SevenNet-l3i5 (machine-learned potential) gives ZrCrSb (space group Pnma) (+1.6% uniaxial strain along [010], other dimensions held) a strain energy per atom of 1.752 meV per atom and a uniaxial stress (tension positive) of 1.812 GPa.

r²SCAN gives monoclinic tungstic oxide (space group P2₁/c, monoclinic) ([010]–[001] shear strain: +3%) a hole effective mass m_h* harmonically averaged over directions of 1.727 m0, a strain energy per atom of 2.323 meV per atom and a shear stress τ of 1.047 GPa.

HSE06 gives orthorhombic NpBi₂ (space group Cmce, orthorhombic) a total magnetic moment per atom of 1.31 μ_B/atom.

r²SCAN predicts that tetragonal Cs₂SnClBr₅ (space group I4mm, tetragonal) has a C33 of 17.67 GPa, a C44 of 8.05 GPa, a ν_H of 0.263, an isotropic aggregate V_P of 2.181 km/s, a speed of sound (shear waves, polycrystal) of 1.238 km/s and a Θ_D (elastic) of 124.0 K.

PET-OMat-S+D3(BJ) (machine-learned potential) predicts that C2Cl4N3P (space group Cmcm) (+0.75% biaxial strain in the (010) plane) has a strain energy per atom of 0.118 meV per atom and a direction-averaged in-plane stress σ_ip (positive for tension) of 0.122 GPa.

rev-vdW-DF2 predicts that orthorhombic MgCd₂SnO₄ (space group Imm2, orthorhombic) has a mean atomic volume of 16.6 Å³/atom.

LDA predicts that 1T-hafnium(IV) selenide (space group P-3m1, trigonal) (uniaxial [1-100] strain of +1.5%) has a calculated lowest direct bandgap of 1.220 eV. When unstrained HfSe2 (1T, P-3m1) is measured, the smallest direct gap is 2.02 eV (reflectivity).

r²SCAN predicts that hexagonal SnAs₂O₇ (space group P6₃/m, hexagonal) has a calculated lowest direct bandgap of 3.404 eV.

HSE06+D3 predicts that triclinic C₄Cl₄S₃ (space group P-1, triclinic) (-0.75% equibiaxial strain in (001)) has a mean atomic volume of 22.4 Å³/atom. As measured, unstrained C4Cl4S3 (P-1) has a volume of 21.18 Å³/atom (180 K, diffraction).

r²SCAN predicts that tetragonal SrVAlS₄ (space group P4/nbm, tetragonal) has a formation enthalpy of -1.57 eV atom⁻¹.

r2SCAN+rVV10 predicts that monoclinic Co₃PdNi₂ (space group P2/m, monoclinic) has a mean atomic volume of 11.4 Å³/atom.

HSE06+D3(BJ) predicts that TiO3 (space group Cmcm) has a calculated electronic band gap of 3.99 eV.

r²SCAN predicts that triclinic V₂WSiGe₅ (space group P1, triclinic) has a mean density of states in a window of roughly ±0.2 eV centred on E_F of 0.440 states/eV per atom.

LMBJ gives rhombohedral Mg₃Sc₂O₆ (space group R3m, rhombohedral) a calculated lowest direct bandgap of 4.441 eV.

LDA predicts that tetragonal Y₂CuO₄ (space group I4/mmm, tetragonal) has a mean density of states in a window of roughly ±0.2 eV centred on E_F of 0.097 states/eV per atom.

SOGGA gives orthorhombic HfRh (space group Pmma, orthorhombic) a calculated electronic band gap of 0.00 eV. In the lab, HfRh (phase not stated) shows a band gap of 0 eV (a metal, no gap).

PBEsol gives Au9In4 (space group P-43m) a mean atomic volume of 18.4 Å³/atom. When it is measured, the volume is 18.34 Å³/atom (diffraction).

HSE06 gives triclinic ordered AgInSe₁.₂₅S₀.₇₅ (space group P1, triclinic) (+2% equibiaxial strain in (001)) a length of lattice vector a of 7.068 Å, a lattice parameter b of 7.426 Å, a unit cell dimension c of 8.362 Å, a ρ_calc of 5.228 g/cc, a mean NN distance of 2.550 Å and a shortest S–neighbor distance in the first coordination shell of 2.484 Å.

PBEsol predicts that MgSc2SiO6 (space group R-3) has a static ε_r of 15.7.

r2SCAN-L gives rhombohedral Sc₂SbSe (space group R-3m, rhombohedral) (-2.4% equibiaxial strain in (11-20)) a mean density of states in a window of roughly ±0.2 eV centred on E_F of 0.501 states/eV per atom and a ⟨v_F⟩ of 4.721 10⁵ m/s.

PBEsol gives rhombohedral ordered Pb₃Mo₀.₅W₁.₅O₉ (space group R3, rhombohedral) an effective mass of electrons of 1.16 m0.

LDA predicts that NiAs-type scandium monotelluride (space group P6₃/mmc, hexagonal) (uniaxial [11-20] strain of -2.4%) has a calculated electronic band gap of 0.00 eV.

r²SCAN predicts that trigonal ordered Na₀.₅Li₀.₅NbS₂ (space group P-3m1, trigonal) has an effective mass of electrons of 0.61 m0.

HSE06 gives monoclinic ordered NaLiMg₀.₅Zn₀.₅Te₂ (space group Cm, monoclinic) (uniaxial [010] strain of +3.6%) a calculated lowest direct bandgap of 1.864 eV, a hole effective mass m_h* harmonically averaged over directions of 0.543 m0, a strain energy per atom of 4.574 meV per atom and a uniaxial stress (tension positive) of 1.476 GPa.